LuNiZn$_4$ (space group P$\bar{6}$m2) by DFT-r2SCAN -> resistivity times mean free path, ρλ (along c) 10.41 10⁻¹⁶ Ω m²
RhPt2Zn4 (space group I4/mmm) by OFR2 (remark: doubtful) -> density of states within about 0.2 eV of the Fermi level 0.310 states/eV per atom
AgIn$_2$AsS$_2$ (space group I$\bar{4}$m2), at 2 GPa by SOGGA11 (remark: without LO-TO splitting) -> top optical phonon 284 cm-1
CoAl$_2$ (space group Fm$\bar{3}$m) by optB88-vdW -> volume 15 Å³/atom
Ga2Al3P5 (space group C2) by BEEF-vdW -> volume 21 Å³/atom
2H-tungsten disulphide (space group P6$_3$/mmc), +3% uniaxial deformation along [11$\bar{2}$0] by r2SCAN+D3(BJ) -> calculated smallest direct gap 1.730 eV; vs measured: unstrained WS2 (P63/mmc): smallest direct gap 1.97 eV (spectroscopic ellipsometry)
Fe2Rh (space group Fd-3m) by DFT-HSE06 (remark: doubtful) -> volume 13 Å³/atom
K3O4F (space group I4/mmm) by DFT-r2SCAN -> lowest optical phonon at the zone centre (negative if imaginary) 44.35 cm⁻¹
RbMgAuS$_2$ (space group Cmme) by DFT-HSE06 -> calculated band gap 3.1 eV
HP-clinoenstatite magnesium metasilicate, at 2 GPa by DFT-HSE06 -> volume 10 Å³/atom; vs measured: MgSiO3 (Pbca) at ambient pressure: volume 10.42 Å³/atom (diffraction)
Ba2Mg3Ag (space group R-3m) by N12 -> density of states within about 0.2 eV of the Fermi level 0.948 states/eV per atom
TiHfSSe$_3$ (space group P3m1), at 0.5 GPa by r2SCAN+rVV10 -> calculated band gap 0.0 eV
KLiS (space group P4/nmm), keeping the RbLiS lattice by GLLB-SC -> mean electron mass 0.41 m_e
CsGaNH (space group P3m1) by r2SCAN+D4 -> volume 16 Å³/atom
CuRhF$_4$ (space group Cmmm) by r2SCAN+D3(BJ) -> net moment 0.0 μB/atom
Hf$_3$TaRh$_4$ (space group Cm) by optB88-vdW -> density of states within about 0.4 eV of the Fermi level 0.642 states/eV per atom